[DFT (PBEsol)] Ag2 Ba1 S2 Se2 Sn1 (space group C2): compression modulus = 38 GPa
[PET-OMAD-S (machine-learned potential)] ordered Mg0.5Cd0.25Zn0.25Te (space group R3m): compression modulus = 53 GPa
[rVV10] NbSnS2Se2 (space group P-3m1): compression modulus = 41 GPa
[PET-OMAD-S (machine-learned potential)] BeMgSe2 (space group I-42d): compression modulus = 59 GPa
[DFT (PBEsol)] Li2 Mg1 S1 Se3 Sn1 (space group Cm): compression modulus = 36 GPa
[DFT (PBEsol)] As1 Ru1 Zn1 (space group P4/nmm): compression modulus = 143 GPa
[DFT (PBEsol)] LaLuSbTe (space group R3m): compression modulus = 64 GPa
[DFT (PBEsol)] Al1 Mn1 Ni1 Ti1 (space group F-43m): compression modulus = 188 GPa
[PET-OMat-S (machine-learned potential)] ordered In0.5AlGa0.5PBi (space group Amm2): compression modulus = 48 GPa
[DFT (PBEsol)] Hf1 Li3 Se6 Zr2 (space group P-31m): compression modulus = 58 GPa
[DFT-LDA] ordered Cs0.5Rb0.5Te (space group Pmc2_1) (remark: doubtful: it relaxed to a cell whose proportions differ from the given one's by over 8%): compression modulus = 20 GPa
[PET-MAD-S 1.6 (machine-learned potential)] Zr2BTe (space group P63/mmc): compression modulus = 114 GPa
[DFT (PBEsol)] Cs1 F3 K2 (space group P-3m1): compression modulus = 30 GPa
[DFT (PBEsol)] orthorhombic BaF2 (space group Pnma): compression modulus = 59 GPa [experimental value: bulk modulus = 51 GPa (powder, X-ray diffraction in helium)]
[DFT (PBEsol)] Al1 Au5 Cd1 (space group P4/mmm): compression modulus = 135 GPa
[PET-OMat-S+D3(BJ) (machine-learned potential)] Ga2 Mg1 Sb4 Si1 (space group I-42m): compression modulus = 48 GPa